Crystal	Space group	System	Method	Remark	Result	experiment
Sr2TiSnO6	P4/mmm	-	DFT-HSE06	-	calculated lowest direct band-gap energy E<sub>dir</sub> 4.550 eV	-
cubic GeTe	Fm-3m	-	DFT-r2SCAN	-	cell volume per atom 27 Å^3/atom	volume = 27.16 Å³/atom (diffraction)
CoFe<sub>3</sub>B<sub>2</sub>	Fmm2	+2.4% [010] uniaxial strain, lateral dimensions fixed	DFT-PBE	-	net spin moment 1.1 μB/atom	-
VTaTi<sub>2</sub>S<sub>8</sub>	Cmm2	-	PBE+U	-	net spin moment 0.2 μB/atom	-
KYS2	R-3m	-	DFT-HSE06	-	calculated lowest direct band-gap energy E<sub>dir</sub> 4.134 eV	-
ZrTi3O8	C222	-	DFT-r2SCAN	doubtful	harmonic average of the effective mass of holes over crystal directions 2.431 m_0	-
AuMg<sub>3</sub>	P6<sub>3</sub>/mmc	-	r²SCAN+D3(BJ)	-	D(E) averaged from about 0.2 eV below to about 0.2 eV above E<sub>F</sub> 0.289 states/eV per atom	-
Ge<sub>3</sub>C	P3m1	under 4 GPa	DFT (LDA)	-	length of lattice vector a 3.523 Å; lattice parameter c 11.88 Å; crystallographic density D<sub>x</sub> 5.979 g/cc; average nearest-neighbor distance 2.103 Å; min. C–1NN distance 1.956 Å; distance from C to its farthest first-shell neighbor 2.110 Å	-